Simulation summary

Task: estimate the PBE+D3 result for CdZnSi2O6 in Cm, monoclinic (biaxially strained by +1.5% in the (010) plane).
Answer: electron effective mass 0.29 m_e

Q: What does LDA give for the magnesium mercury zinc oxide Mg2HgZnO4 in Amm2, orthorhombic (remark: doubtful: it includes the strain energy of another functional's geometry)?
A: The formation energy is -1.9 eV/atom.

Q: What does PBE0 give for the barium strontium tin sulfide Ba3Sr3Sn2S2 in P-4m2, tetragonal?
A: The calculated smallest direct gap is 0.857 eV.

Task: estimate the GGA-PBEsol result for Ru in P6_3/mmc, hexagonal.
Answer: volume 13 Å³/atom

Q: What does GFN1-xTB (tight binding) give for the gallium aluminum arsenide GaAl4As5 in R3m, rhombohedral (uniaxial strain ε = -1.2% along [0001])?
A: The energy relative to the unstrained cell is 0.937 meV/atom and the uniaxial stress, positive in tension is -1.141 GPa.

Task: estimate the GGA-PBE result for PbSn2SiO8 in C2, monoclinic.
Answer: mean distance from the Pb site to its 4 nearest neighbours 2.183 Å

Task: estimate the r²SCAN result for Ge3Si2C in I-4m2, tetragonal (remark: doubtful).
Answer: density of states within about 0.2 eV of the Fermi level 0.023 states/eV per atom

Q: What does GGA-PBEsol give for o-Ni4B3 (biaxially strained by -0.8% in the (010) plane)?
A: The volume is 8 Å³/atom.
Measurements on unstrained Ni4B3 (Pnma) find a volume of 8.36 Å³/atom (diffraction).

Task: estimate the HSE06@PBE result for Sn3HfS7Se in P3m1, trigonal (external pressure of 4.5 GPa).
Answer: calculated smallest direct gap 1.827 eV

Q: What does MACE-MPA-0 (machine-learned potential) give for CsCl-type MnHg in Pm-3m (+1.5% biaxial strain in the (111) plane)?
A: The energy relative to the unstrained cell is 3.928 meV/atom and the mean in-plane stress, positive in tension is 2.229 GPa.

Q: What does LDA give for zinc-blende CdO (+1.5% biaxial strain in (001), no Poisson relaxation)?
A: The lowest optical phonon at the zone centre (negative if imaginary) is 327.6 cm⁻¹.

Task: estimate the SevenNet-0 (machine-learned potential) result for the strontium hafnium titanium oxide Sr2HfTiO6 in Amm2, orthorhombic.
Answer: volume 13 Å³/atom

Task: estimate the LDA result for α-NaS in P-62m (+3% uniaxial strain along [11-20]).
Answer: hole mass (harmonic mean over directions) 0.970 m_e

Task: estimate the EAM (force field) result for MoCo9 in P-6m2 (+0.8% biaxial strain in the (0001) plane).
Answer: volume 12 Å³/atom

Q: What does r²SCAN give for Pb2RuSnO6 in C2/m (remark: doubtful: it includes the strain energy of another functional's geometry)?
A: The formation energy is -1.4 eV/atom.

Q: What does LDA give for TiZrHfSiO8 in P2, monoclinic (+2% biaxial strain in (100), no Poisson relaxation)?
A: The energy relative to the unstrained cell is 12.47 meV/atom and the mean in-plane stress, positive in tension is 8.191 GPa.

Task: estimate the GGA-PBEsol result for GaInSeTe in Ima2, orthorhombic.
Answer: longest distance from Ga to its first shell of neighbours 2.652 Å

Q: What does r²SCAN give for SrMn4O6 in P-4m2?
A: The magnetic moment is 0.0 μB/atom.

Task: estimate the PBE+D3(BJ) result for the hafnium titanium selenide HfTi4Se10 in P-3m1, trigonal.
Answer: volume 21 Å³/atom

Q: What does LDA give for the cadmium magnesium telluride CdMg3Te4 in Cm, monoclinic?
A: The calculated band gap is 1.6 eV.
In experiments on CdMg3Te4 (alloy, F-43m), the band gap is 2.8 eV (film).

Q: What does LDA give for the sodium potassium sulfide NaK3S2 in Fd-3m, cubic?
A: The density is 2.021 g/cm³, the mean distance to the nearest neighbour is 3.038 Å, the lattice constant a is 13.90 Å and the mean distance from the K site to its 2 nearest neighbours is 3.000 Å.

Task: estimate the GGA-PBEsol result for Nb6PtAl intermetallic in P-4m2, tetragonal.
Answer: density 9.573 g/cm³, mean distance to the nearest neighbour 2.623 Å, lattice constant a 5.125 Å, lattice constant c 10.30 Å and mean distance from the Nb site to its 14 nearest neighbours 2.983 Å

Q: What does SevenNet-0 (machine-learned potential) give for CaCu3Ti4O12 in Im-3 (+0.75% biaxial strain in the (001) plane)?
A: The energy relative to the unstrained cell is 1.353 meV/atom and the mean in-plane stress, positive in tension is 2.763 GPa.

Task: estimate the GGA-PBE result for Ag2Sn3 intermetallic in P-3m1, trigonal (uniaxial strain ε = -3% along [11-20]).
Answer: volume 25 Å³/atom

Q: What does PBE0 give for 10H-ZnS in P6_3mc, hexagonal?
A: The calculated band gap is 3.9 eV.
Measurements on ZnS (sphalerite, F-43m) find a band gap of 3.6 eV.

Task: estimate the GGA-PBE result for Ge3Si3N8 in R-3m, rhombohedral (remark: doubtful).
Answer: formation energy -0.3 eV/atom

Task: estimate the optB88-vdW result for SnZn4SSe4 in C2/m.
Answer: volume 21 Å³/atom

Q: What does GGA-PBEsol give for MgScAlO4 in R3m (-0.8% uniaxial strain along [11-20])?
A: The volume is 11 Å³/atom.

Q: What does r2SCAN+D3(BJ) give for Be2AsI in P3m1, trigonal (remark: without LO-TO splitting)?
A: The highest zone-center phonon is 622 cm-1.

Task: estimate the GGA-PBEsol result for a freestanding sheet of MoWS2Te2 (in-plane strain: +2.4%, biaxial).
Answer: ionization potential 5.2 eV

Q: What does rSCAN give for the lead tin telluride PbSn4Te5 in I4/mmm, tetragonal (biaxially strained by +2% in the (100) plane)?
A: The volume is 34 Å³/atom.

Q: What does PET-OMAD-S (machine-learned potential) give for TaRuCoAl in P4mm (+1.5% biaxial strain in the (001) plane, other dimensions held)?
A: The energy relative to the unstrained cell is 9.571 meV/atom and the mean in-plane stress, positive in tension is 7.230 GPa.